At the r2SCAN+rVV10 level, RuSc2GeSi [C2/m] shows a calculated band gap of 0.00 eV.

According to the study of adsorption in HSE06+D4 (starting from r2SCAN's structures), a (20-1)-oriented Cu7Li5 surface [C2/m] (remark: on one of two sides that nearly tie) has a H* adsorption energy ΔE_ads (hybrid DFT, HSE06+D4) of -0.51 eV and an E_ads(H) − E_ads(S) (HSE06+D4) of 2.30 eV.

According to r2SCAN+rVV10, Te2SO7 [Pmn2_1] has a formation enthalpy of -1.27 eV per atom.

According to HSEsol, Sc7In8AlSe16 [C2/m] has a formation enthalpy of -1.25 eV per atom.

At the HSE06 level, HfBaF6 [Cmme] shows a calculated band gap of 9.53 eV.

At the QSGW level, ordered InSb0.75As0.25 [P-43m] shows a calculated band gap of 0.29 eV.

At the r²SCAN level, AlInCu2SeS3 [P1] shows a cell volume per atom of 20.5 Å^3/atom.

At the RPBE level, a (001)-oriented Ir2Mn surface [Cmcm] (slab: large) shows a H adsorption energy (RPBE) of -0.50 eV, a S adsorption energy (RPBE) of -1.947 eV and a ΔE_H* − ΔE_S* (RPBE) of 1.45 eV.

In the lab, NbBO4 (I41/amd) shows a volume of 8.81 Å³/atom (diffraction). According to r2SCAN+rVV10, schiavinatoite (NbBO4) has a cell volume per atom of 8.8 Å^3/atom.

At the r2SCAN+U level, Cu16In7HfO32 [C2] (remark: the magnetic order is undecided) shows a maximum local magnetic moment of 0.62 μB, a net magnetization of 0.18 T, an unsigned degree of spin polarisation at E_F of 100 % and a min(E_non-FM) − E_FM of 0.0 meV per magnetic atom.

Experiment gives TiS2 (C2/m) a volume of 39.12 Å³/atom (diffraction). According to r2SCAN+rVV10, TiS2 [R3m] has a cell volume per atom of 19.4 Å^3/atom.

At the derived from HSE06 and from a hydrogen-like model (on r2SCAN's band mass) level, Ga substituting for Ge in ZnCdGe2P4 [I-4] shows a depth of the dopant acceptor level from the nearest band edge of 0.03 eV.

At the DD-r2SCANH with spin-orbit coupling level, Na3AlAs2 [Ibam] shows an E_g^dir − E_g (DD-r2SCANH) of 0.08 eV.

At the r2SCAN, against HSE06's band edges level, interstitial F in BaTiO3 [Amm2] shows a defect donor level below the conduction band edge of 1.23 eV, an acceptor ionization energy ΔE_A from the valence band edge of 2.52 eV and a deepest defect transition level, from the nearer of the VBM and CBM of 1.23 eV.

According to r²SCAN, Ti2Ge3 [Immm] has an average formation energy E_f for a vacancy set of 0.92 eV.

At the r2SCAN+rVV10 level, kesterite ZnCu2GeTe4 shows a cell volume per atom of 26.8 Å^3/atom.

According to PBEsol, CuHfSi2 [P4/nmm] has a modulus of rigidity of 94 GPa and a Young's modulus of 233 GPa.

According to r²SCAN, the (01-12) surface of ScFeCo2 [R-3m] has a work function Φ of 3.98 eV.

At the TASK level, TiMg6O8 [Fm-3m] shows a calculated TASK lowest direct band gap minus fundamental band gap of 0.04 eV.

According to r2SCAN+U, at the ground state's structure, SrSeO3 [P21/m] has a predicted Ce³⁺ 5d level position below the host CBM of 0.42 eV.

At the r²SCAN level, a (110)-oriented Cu3Zr4 surface [I4/mmm] (remark: on (110), next to Zr) shows an adsorption energy ΔE_ads of H2O dissociated into neighboring fragments, calculated with r2SCAN of -3.56 eV.

According to r2SCAN+rVV10, the neutral Se vacancy in InLaBa2Se5 [Cmc2_1] (Se-rich growth conditions) has a defect formation enthalpy ΔH_f of 2.09 eV.

At the r2SCAN+rVV10 level, TaSc4N5 [C2/m] shows a cell volume per atom of 11.0 Å^3/atom.

At the band alignment (HSE06, as a correction to r2SCAN+rVV10) level, a (102)-oriented ZnYAsO surface [P4/nmm] shows a HER driving force of conduction-band electrons at pH 7 from HSE06 of 1.48 eV, a HSE06 driving force for water oxidation at pH 7 of -0.87 eV and a minimum HSE06 band-edge margin of the lowest-energy surface for straddling the water redox potentials at neutral pH of -0.87 eV.